At the PBEsol+SOC level, RbFeCl3 (Pm-3m) shows a highest spin magnetic moment among all atomic sites of 3.343 μ_B and a largest absolute orbital contribution to an atom's magnetic moment of 0.262 μ_B. When RbFeCl3 (P63/mmc) is measured, the ordered moment is 2 μB (for Fe, 1.6 K, neutron powder diffraction).
According to PET-MAD-S 1.6 (machine-learned potential), SiZr3 (Pm-3m) has a mean atomic volume of 19.8 A^3/atom.
At the hybrid DFT (HSE06) level, HfInZr6 (Amm2) (under uniaxial strain of +1.6% in the [001] direction, other dimensions fixed) shows a computed band gap of 0.00 eV.
According to DFT-PBEsol, RuAg2Cu3 (P3m1) has a net magnetic moment μ of 0.07 μB per atom.
According to DFT (LDA), BHf4N4Sn (I4/m) has a computed band gap of 0.00 eV.
At the hybrid DFT (HSE06) level, CsCuSe (Cmcm) shows an E_f of -0.89 eV per atom.
According to hybrid DFT (HSE06), face-centered cubic ruthenium has a computed band gap of 0.00 eV. In the lab, Ru (P63/mmc) shows a band gap of 0 eV (a metal, no gap).
At the WC level, Hf2SSeTe2 (Pmm2) shows a computed band gap of 0.00 eV.
At the PET-OMat-S (machine-learned potential) level, AsP3S8Sc4Se8 (C2) shows an E_f of -0.72 eV per atom.
At the DFT-PBEsol level, AuIn2SnBi (P3m1) (+1.5% biaxial strain in the (0001) plane) shows a N(E) within ~0.2 eV of EF of 0.460 states/eV per atom, an elastic strain energy of 2.287 meV per atom and a mean in-plane stress (negative in compression) of 0.881 GPa.
According to PET-MAD-S 1.6 (machine-learned potential), cubic perovskite BaNbO3 has an isotropic shear modulus μ (Hill approximation) of 94.20 GPa, a Young's modulus E in the Hill approximation of 238.4 GPa, a c11 of 324.7 GPa, a c12 of 91.96 GPa, a c44 of 81.75 GPa and a VRH Poisson's ratio of 0.266.
According to DFT (r2SCAN), Fe6NiPt (P4/mmm) (P4/mmm site ordering, fraction of unlike pairs = 33%) (remark: doubtful: it relaxed to a cell whose proportions differ from the given one's by over 8%) has a mean atomic volume of 12.3 A^3/atom.
At the rev-vdW-DF2 level, Se8SnTa2V (P3m1) (-3% uniaxial deformation along [11-20]) shows a net magnetic moment μ of 0.09 μB per atom.
According to PET-OMat-S (machine-learned potential), Ga2MgMnRu4 (P4/mmm) (P4/mmm site ordering, fraction of unlike pairs = 33%) has an E_rel (reference: P4/mmm ordering, 100% unlike pairs) of 39.53 meV per atom.
At the DFT (r2SCAN) level, GeSc4Se3 (P2/c) (biaxial ε∥ = -1%, (001) plane) shows a longest center-to-vertex distance in the Sc coordination polyhedron of 2.822 Å and a lattice strain Δd/d0 of the (001) planes of 0.835 %.
According to hybrid DFT (HSE06), IrCoRhAl4 (Amm2) (+2% biaxial strain in the (001) plane) has a mean atomic volume of 14.4 A^3/atom.